Within DFT-PBEsol, a neutral selenium vacancy defect (site 1 of 3) in Sn$_{4}$Se$_{5}$S$_{3}$ (space group #8) (24-atom cell, from the pure elements) is found to have an energy of formation of 1.1 eV.
Within optB86b-vdW, a (111) slab of Cu3Au-type TiZn$_{3}$ (4.5 Å film) is found to have a calculated band gap E$_{g}$ of 0.0 eV.
Measurements on the (001) surface of TiO2 (P42/mnm) find an ionisation energy of 7.36 eV (single crystal, (001) face, photoelectron spectroscopy). Within DFT-PBEsol, a (001) slab of rutile titanium dioxide (5.9 Å film) is found to have an ionization potential of 6.9 eV.
A (11$\bar{2}$0) slab of GeSiC (space group #156) (6.6 Å film) was studied in DFT-PBEsol, where its density of states within about 0.2 eV of the Fermi energy equals 0.210 states/eV per atom.
Within PBE+D3(BJ), a neutral Ti interstitial in HfTiS2Se2 (space group P2/m) (24-atom cell) is found to have a maximum host-atom displacement Δr$_{max}$ of 0.188 Å.
A (11$\bar{2}$0) slab of InAuCuSb (space group #156) (4.3 Å film) was studied in PET-OMat-S (machine-learned potential), where its E$_{surf}$ equals 0.6 J m-2.
A nanosheet of VSe$_{2}$ (vanadium diselenide) (space group #164) (1 layer) was studied in PBE+D3(BJ), where its mean nearest-neighbor separation equals 2.480 Å, its out-of-plane distance between the outermost atoms equals 3.184 Å and its lattice constant a equals 3.294 Å.
HfPtS4 (space group P2/m) was studied in PBE0@PBE, where its calculated E$_{g}$ (direct) equals 2.437 eV.
Within PBEsol+D3, a (11$\bar{2}$0) slab of Ga$_{4}$AlSb$_{5}$ (space group #160) (6.6 Å film) is found to have an E$_{vac}$ − E$_{CBM}$ of 4.5 eV.
ScInAl$_{2}$O$_{6}$ (space group #146) was studied in SevenNet-0 (machine-learned potential), where its E$_{form}$ equals -2.8 eV per atom.
A (110) slab of ScAg$_{2}$Al (space group #225) (9.2 Å film) was studied in DFT-PBE, where its work function φ equals 4.0 eV.
Ag substituting for Zn (site 1 of 2) in MgZnTe2 (space group R3m) (1 in 8) was studied in r2SCAN+D3(BJ)-ATM (remark: doubtful: it includes the strain energy of another functional's geometry), where its substitution energy E$_{sub}$ equals 1.6 eV.
L12 LaPb3 (space group Pm-3m) was studied in WC (remark: doubtful), where its mean carrier speed at the Fermi energy equals 4.946 10⁵ m/s.
CdHgTe2 (space group P4/mmm) was studied in DFT-r2SCAN, where its density of states within about 0.4 eV of the Fermi energy equals 0.378 states/eV per atom.
Within DFT-PBEsol, ZrNbN$_{2}$ (space group #156) is found to have a density of states within about 0.4 eV of the Fermi energy of 0.377 states/eV per atom.
Within DFT-PBEsol, a (11$\bar{2}$0) slab of GaBN$_{2}$ (space group #156) (5.7 Å film) is found to have an E$_{surf}$ of 0.4 J m-2.
Silver at the palladium position in PdNiSi$_{2}$ (space group #31) (1 in 8) was studied in PET-OMat-S (machine-learned potential), where its substitution energy E$_{sub}$ equals 2.1 eV.
The (100) surface of K2HgO2 (space group I4/mmm) (3.9 Å film) was studied in DFT-PBEsol, where its ionization potential equals 2.8 eV.
LiH (lithium hydride) (space group #225) was studied in HSE06@PBE, where its calculated band gap E$_{g}$ equals 4.0 eV.
Within DFT-PBE, zirconium at the calcium position (next to 2 Ca and 10 Sr) in Sr$_{5}$Ca$_{3}$ (space group #139) (1 in 12) is found to have a lattice constant a of 8.236 Å, a c lattice constant of 11.44 Å, a doped-site bond distance d$_{avg}$, averaged over the 12 nearest neighbours of 3.947 Å and a volume change per atom of -2.550 %.
Within PET-OMAD-S+D3(BJ) (machine-learned potential), BiSbBr6 (space group R3) is found to have a Hill shear modulus of 7.66 GPa, an E$_{VRH}$ of 19.55 GPa, an elastic modulus C$_{11}$ of 26.92 GPa, an elastic modulus C$_{12}$ of 11.29 GPa, an elastic modulus C$_{13}$ of 7.96 GPa and an elastic modulus C$_{33}$ of 24.01 GPa.
The (110) surface of Lu2Si2O7 (space group C2/m) (10.6 Å film) was studied in DFT-PBEsol, where its mean nearest-neighbor separation equals 1.728 Å, its film thickness measured between the outermost atomic centers equals 9.530 Å and its minimum interatomic distance equals 1.618 Å.
A (10$\bar{1}$0) slab of ZrV$_{2}$N$_{3}$ (space group #164) (10.5 Å film) was studied in DFT-r2SCAN, where its mean nearest-neighbor separation equals 2.002 Å, its film thickness measured between the outermost atomic centers equals 9.423 Å and its minimum interatomic distance equals 1.857 Å.
Within DFT-PBE, TaNbC (space group #156) is found to have an average volume per atom of 14 A^3/atom.
A neutral O vacancy in Au2O (space group Pn-3m) (24-atom cell) was studied in DFT-r2SCAN, where its average outward displacement of the defect's nearest neighbors equals -0.364 Å and its maximum host-atom displacement Δr$_{max}$ equals 0.364 Å.
Mo substituting for Fe (site 2 of 3) in Fe3Ni4 (space group R3m) (8.33% Mo) was studied in DFT-PBE, where its lattice constant a equals 2.513 Å, its c lattice constant equals 43.56 Å, its doped-site bond distance d$_{avg}$, averaged over the 12 nearest neighbours equals 2.553 Å and its volume change per atom equals 0.413 %.
Measurements on CrSi2 (P6222) find a work function of 3.7 eV. Within DFT-r2SCAN, a (0001) slab of hexagonal chromium disilicide (4.2 Å film) (remark: doubtful) is found to have a work function φ of 4.5 eV.
When PtSi (Pnma) is measured, the work function is 5.4 eV (300 K). Within RPBE, the (100) surface of orthorhombic PtSi (space group Pnma) (5.7 Å film) is found to have a work function φ of 5.1 eV.
A (111) slab of α-germanium (9.9 Å film, hydrogen-capped) was studied in DFT-PBEsol, where its calculated E$_{g}$ (direct) equals 0.448 eV.
The (10-10) surface of TiTaN2 (space group P-3m1) (10.2 Å film) was studied in DFT-PBE, where its mean nearest-neighbor separation equals 2.125 Å, its film thickness measured between the outermost atomic centers equals 8.857 Å and its minimum interatomic distance equals 2.015 Å.
HfZrGe$_{2}$O$_{8}$ (space group #82) was studied in DFT-PBE, where its E$_{form}$ equals -2.6 eV per atom.
In experiments on BaF2 (Fm-3m), the volume is 19.86 Å³/atom (diffraction). cubic barium fluoride was studied in WC, where its average volume per atom equals 19 A^3/atom.